compound, space group, theory, formation energy [eV atom⁻¹], experimental value
TaNi₉Sn₂, P4/mmm, r2SCAN, -0.21, -
Ti₈AlBi₂, C2/m, r2SCAN, -0.20, -
PdCuZn₆, R-3m, r2SCAN, -0.18, -
tin arsenide, I4mm, r²SCAN+rVV10, -0.09, -
CsAgBiF₆, P1, r2SCAN, -2.24, -
Ni₄SnSb₁₂, Im-3, r2SCAN, -0.07, -
Cr₂CoNi₉, P4/mmm, r2SCAN, 0.03, -
Ca₅Ti₂N₆, P-1, r2SCAN, -1.43, -
Ba₄AcS₅, I4/m, r²SCAN+rVV10, -2.43, -
Na₂AgCdBr₆, P1, r²SCAN+rVV10, -1.07, -
Sn₄AsTe₇, P-3m1, r²SCAN+rVV10, -0.19, -
LaCu, Cmcm, r2SCAN, -0.15, -
SrTi(PO₄)₂, C2/c, r2SCAN, -2.95, -
mercurous azide, P2₁/c, r²SCAN+rVV10, 0.53, formation enthalpy 592 kJ/mol for Hg2N6 (thermochemical measurement)
YRh2GeSi, I4mm, r2SCAN, -1.08, -
KTl₂TaS₄, Pmn2₁, r²SCAN+rVV10, -0.96, -
PdCuAuIn, Pmmm, r2SCAN, -0.28, -
BaW₃O₉, Pmma, r²SCAN+U, -2.44, -
pyrochlore lead metastannate, -, r2SCAN, -1.46, -
KCdCoCl5, C2/c, r²SCAN+U+rVV10, -1.45, -
Sr4Fe3RuO12, P4/mmm, r²SCAN+U, -2.26, -
LaIn₅Al, P4/mmm, r2SCAN, -0.29, -
Sc₄SiAsTe₂, P2/m, r2SCAN, -1.31, -
MgZr(BO₃)₂, R-3, r2SCAN, -3.04, -
VMoRh, P4/nmm, r2SCAN, -0.25, -
Y2ZrCo, Pnma, r2SCAN, -0.02, -
YMnAlO₅, Pbam, r²SCAN+U, -3.08, -
Co6(P3O10)(P2O7)2, P21/m, r²SCAN+U, -2.12, -
ordered Mg₀.₂₅Zn₀.₇₅Au, P4/mmm, r2SCAN, -0.32, -
UFe₅Sn, Pnma, r2SCAN, -0.01, -
Ba₁₁Sr₄, P4₂/mnm, r2SCAN, 0.03, -
Tl₄Ac₃ScS₈, R-3m, r²SCAN+rVV10, -1.64, -